Computed values

According to GGA-PBEsol, Al3AsP2 (P3m1) (-3.6% biaxial strain in the (0001) plane, other dimensions held) (remark: without LO-TO splitting) has a highest Γ-point phonon frequency of 469 cm-1.
At the GGA-PBEsol level, ordered Ga0.5Al0.5P (P3m1) (remark: without LO-TO splitting) shows a highest Γ-point phonon frequency of 436 cm-1.
At the r²SCAN level, In2O3 (R3m) (remark: without LO-TO splitting) shows a highest Γ-point phonon frequency of 612 cm-1. In experiments on In2O3 (cubic bixbyite, Ia-3), the highest zone-centre phonon is 628 cm⁻¹ (powder, 300 K, Raman scattering).
At the PET-OMat-S (machine-learned potential) level, ordered AlP0.75As0.25 (Amm2) (-3.6% biaxial strain in the (001) plane) (remark: without LO-TO splitting) shows a highest Γ-point phonon frequency of 441 cm-1.
According to DFT-LDA, CsCl-type PdZr (remark: without LO-TO splitting) has a highest Γ-point phonon frequency of 155 cm-1.
At the PET-MAD-S 1.6 (machine-learned potential) level, CdI4Pb (P4/mmm) (remark: without LO-TO splitting) shows a highest Γ-point phonon frequency of 107 cm-1.
According to PET-OMAD-S+D3(BJ) (machine-learned potential), ordered GaTe0.5Se0.5 (P3m1) (remark: without LO-TO splitting) has a highest Γ-point phonon frequency of 294 cm-1.
According to SevenNet-l3i5 (machine-learned potential), Au3Cu4PdSn4 (Amm2) (remark: without LO-TO splitting) has a highest Γ-point phonon frequency of 188 cm-1.